{"compound": "monoclinic ordered AlP0.5As0.5", "space_group": "Pm, No. 6", "method": "PET-OMat-S+D3(BJ) (machine-learned potential)", "formation energy from the elements [eV per atom]": -0.49}
{"compound": "orthorhombic AlCo2IrTi2", "space_group": "Amm2, No. 38", "system": "-0.75% biaxial strain parallel to (100)", "method": "vdW-DF-cx", "mean density of states in a window of roughly ±0.2 eV centred on E_F [states/eV per atom]": 0.766, "energy relative to the unstrained structure [meV/atom]": 1.128, "average in-plane normal stress (+ tensile, − compressive) [GPa]": -1.774}
{"compound": "rhombohedral CrCdSe2", "space_group": "R3m, No. 160", "method": "PBEsol", "mean density of states in a window of roughly ±0.2 eV centred on E_F [states/eV per atom]": 0.524, "Fermi-surface average of v_F [10⁵ m/s]": 2.958, "degree of spin polarisation around E_F [%]": 100, "largest local magnetic moment (spin contribution) [μ_B]": 3.580}
{"compound": "rock-salt CdS", "system": "+3% biaxial strain parallel to (001)", "method": "r2SCAN", "remark": "without LO-TO splitting", "highest-frequency Γ mode without LO–TO splitting [cm^-1]": 190, "expt.": "CdS (F-43m): highest zone-centre phonon = 246 cm⁻¹ (film, 4.1 nm, 100 K, in situ resonant Raman)"}
{"compound": "GaAl3O6", "space_group": "R3", "system": "+2.4% biaxial strain in the (0001) plane", "method": "CHGNet 0.3.0 (machine-learned potential)", "energy relative to the unstrained structure [meV/atom]": 13.48, "average in-plane normal stress (+ tensile, − compressive) [GPa]": 9.751}
{"compound": "wurtzite AlN", "space_group": "P63mc, No. 186", "system": "lattice fixed to that of GaN", "method": "PBE+D3(BJ)", "calculated band gap E_g [eV]": 3.64, "expt.": "unstrained AlN (wurtzite, P63mc): band gap = 6.2 eV (298 K)"}
{"compound": "trigonal Cd5MgS3Se3", "space_group": "P3m1, No. 156", "method": "PET-MAD-S 1.6 (machine-learned potential)", "lowest q = 0 optical phonon frequency ν_opt (minus sign if imaginary) [cm^-1]": 23.22}
{"compound": "tetragonal BiLi2F5", "space_group": "I4/m, No. 87", "method": "LDA", "remark": "doubtful: the cell may not be fully relaxed", "lowest q = 0 optical phonon frequency ν_opt (minus sign if imaginary) [cm^-1]": -115.3}
{"compound": "trigonal Pt2SnSe6", "space_group": "P-3m1, No. 164", "system": "+1% biaxial strain parallel to (0001)", "method": "r2SCAN+D3(BJ)", "strain component in the direction normal to (0001) [%]": -1.710}
{"compound": "NaLiTaNbO6", "space_group": "C2", "system": "-1.5% uniaxial strain along [001]", "method": "LDA", "calculated lowest direct bandgap [eV]": 3.846}
{"compound": "monoclinic As4P3Cl3", "space_group": "Pc, No. 7", "system": "+2.25% biaxial strain parallel to (001)", "method": "PBE+D3(BJ)", "calculated band gap E_g [eV]": 0.66}
{"compound": "hexagonal AlAg", "space_group": "P-6m2, No. 187", "method": "revPBE", "lowest q = 0 optical phonon frequency ν_opt (minus sign if imaginary) [cm^-1]": 118.7}
{"compound": "sphalerite ZnTe", "method": "SevenNet-l3i5 (machine-learned potential)", "volume per atom [A^3/atom]": 29.6, "expt.": "volume = 28.08 Å³/atom (diffraction)"}
{"compound": "SnPbSi2O8", "space_group": "Imm2", "system": "at 5 GPa", "method": "revPBE", "electron effective mass [m₀]": 0.24}
{"compound": "monoclinic Al7P6As", "space_group": "Cm, No. 8", "method": "r2SCAN+D3(BJ)-ATM", "directionally averaged hole effective mass (harmonic mean) [m₀]": 0.359}
{"compound": "tetragonal ordered Ca0.5Sr0.5HfO3", "space_group": "P4/mmm, No. 123", "method": "PET-OMat-S (machine-learned potential)", "volume per atom [A^3/atom]": 14.0}
{"compound": "rock-salt TiN", "space_group": "Fm-3m", "system": "+1% uniaxial strain along [001]", "method": "r2SCAN+D3(BJ)-ATM", "total DOS at the Fermi energy [states/eV per atom]": 0.411, "Fermi-surface average of v_F [10⁵ m/s]": 7.332, "energy relative to the unstrained structure [meV/atom]": 1.796, "uniaxial stress (tension positive) [GPa]": 5.817}
{"compound": "MgCdZnO3", "space_group": "P3m1", "system": "+1% biaxial strain in the (0001) plane", "method": "PBEsol", "volume per atom [A^3/atom]": 13.3}
{"compound": "cubic ordered PbZr0.5Ti0.5O3", "space_group": "Fm-3m, No. 225", "method": "r2SCAN", "remark": "doubtful", "electron effective mass [m₀]": 0.79}
{"compound": "CuAu-type In0.5Ga0.5P", "system": "+3% biaxial strain parallel to (001)", "method": "GW (G0W0@PBEsol)", "calculated lowest direct bandgap [eV]": 1.094, "expt.": "unstrained In0.5Ga0.5P (alloy, F-43m): band gap = 1.9 eV (298 K, direct, random alloy (disordered Ga/In))"}
{"compound": "half-Heusler CoZrAs", "method": "TASK", "electron effective mass [m₀]": 2.01}
{"compound": "monoclinic B6N5As", "space_group": "Cm, No. 8", "method": "HSE06@PBE", "calculated lowest direct bandgap [eV]": 2.192}
{"compound": "alpha-quartz SiO2", "system": "at a pressure of 6 GPa", "method": "PBEsol", "static ε_r": 5.0, "expt.": "SiO2 (quartz, P3121) at ambient pressure: static permittivity = 4.3 (static)"}
{"compound": "hexagonal ZnSiN2", "space_group": "P-6m2, No. 187", "method": "PBE+D3(BJ)", "mean density of states in a window of roughly ±0.2 eV centred on E_F [states/eV per atom]": 0.273, "Fermi-surface average of v_F [10⁵ m/s]": 4.988}